{"compound": "orthorhombic Pb2SnS2Se", "space_group": "Imm2", "system": "-2% uniaxial strain parallel to [100]", "method": "PBEsol", "average volume per atom [Å³/atom]": 25.6}
{"compound": "orthorhombic HfZrNb2Se8", "space_group": "Pmm2", "system": "at a pressure of 7.5 GPa", "method": "PET-MAD-S 1.6 (machine-learned potential)", "average volume per atom [Å³/atom]": 21.5}
{"compound": "tetragonal InNbO4", "space_group": "P-4m2", "system": "at a pressure of 2 GPa", "experimental value": "InNbO4 (P2/c) at ambient pressure: volume = 11.96 Å³/atom (diffraction)", "method": "PBEsol", "average volume per atom [Å³/atom]": 11.0}
{"compound": "EuGa4", "space_group": "I4/mmm", "system": "+3% biaxial strain in the (001) plane", "experimental value": "unstrained EuGa4 (I4/mmm): volume = 20.94 Å³/atom (diffraction)", "method": "PBE", "average volume per atom [Å³/atom]": 21.6}
{"compound": "β-Sn", "space_group": "I4_1/amd", "experimental value": "volume = 27.06 Å³/atom (298 K, diffraction)", "method": "GFN1-xTB (tight binding)", "average volume per atom [Å³/atom]": 22.2}
{"compound": "rhombohedral Zn2SnGeO6", "space_group": "R3", "method": "rigid-ion Morse (force field)", "average volume per atom [Å³/atom]": 10.4}
{"compound": "Zr3TiSe8", "space_group": "Pmm2", "method": "SevenNet-0 (machine-learned potential)", "remark": "doubtful: it relaxed to a cell whose proportions differ from the given one's by over 8%", "average volume per atom [Å³/atom]": 30.3}
{"compound": "Sc2Ge2O7", "space_group": "Fd-3m", "system": "+1.6% biaxial strain in the (111) plane", "method": "MACE-MPA-0 (machine-learned potential)", "average volume per atom [Å³/atom]": 10.6}
{"compound": "LiNbO3", "space_group": "P21/c", "system": "-0.75% uniaxial strain along [100]", "experimental value": "unstrained LiNbO3 (R3c): volume = 10.61 Å³/atom (293 K, diffraction)", "method": "PBEsol", "average volume per atom [Å³/atom]": 11.9}
{"compound": "tetragonal SrRuN2", "space_group": "P4/nmm", "method": "optB88-vdW", "average volume per atom [Å³/atom]": 14.7}
{"compound": "NaV8O13", "space_group": "P1", "method": "PBE+U", "average volume per atom [Å³/atom]": 11.6}
{"compound": "MgScLuO4", "space_group": "Aem2", "system": "at 6 GPa", "method": "PBE", "average volume per atom [Å³/atom]": 11.4}
{"compound": "monoclinic HfSi2N4", "space_group": "Pm", "system": "-3% uniaxial strain parallel to [010]", "method": "LDA", "average volume per atom [Å³/atom]": 11.6}
{"compound": "monoclinic Mo4S3Te5", "space_group": "Cm", "system": "-1.2% uniaxial strain parallel to [010]", "method": "rVV10", "average volume per atom [Å³/atom]": 23.6}
{"compound": "Mn2FeCo3Ni6", "space_group": "Pmm2", "method": "MACE-MPA-0 (machine-learned potential)", "average volume per atom [Å³/atom]": 11.3}
{"compound": "orthorhombic HfZr2TiN4", "space_group": "Pmm2", "system": "biaxially strained by -1.5% in the (001) plane", "method": "r2SCAN", "average volume per atom [Å³/atom]": 11.1}
{"compound": "rhombohedral ZnMnSeTe", "space_group": "R-3m", "system": "spin-unpolarized", "method": "PBEsol", "average volume per atom [Å³/atom]": 19.0}
{"compound": "monoclinic Li6LaYBi4", "space_group": "P2/m", "method": "SevenNet-0+D3(BJ) (machine-learned potential)", "average volume per atom [Å³/atom]": 22.5}
{"compound": "triclinic Rb2CrI6O18", "space_group": "P-1", "method": "PBE+U", "average volume per atom [Å³/atom]": 17.0}
{"compound": "cubic ThY", "space_group": "Pm-3m", "method": "SevenNet-0 (machine-learned potential)", "average volume per atom [Å³/atom]": 32.1}
{"compound": "orthorhombic MoCrO6", "space_group": "Amm2", "system": "biaxially strained by -1.5% in the (001) plane", "method": "MACE-MPA-0 (machine-learned potential)", "remark": "doubtful: it relaxed to a cell whose proportions differ from the given one's by over 8%", "average volume per atom [Å³/atom]": 15.9}
{"compound": "monoclinic H4NiO2Cl2", "space_group": "C2/m", "method": "rSCAN", "average volume per atom [Å³/atom]": 11.5}
{"compound": "orthorhombic CdCoF4", "space_group": "Cmmm", "method": "PBEsol", "average volume per atom [Å³/atom]": 13.3}
{"compound": "cubic Pb2NbZrO6", "space_group": "Fm-3m", "system": "+0.5% uniaxial strain parallel to [110]", "method": "r²SCAN+rVV10", "average volume per atom [Å³/atom]": 13.8}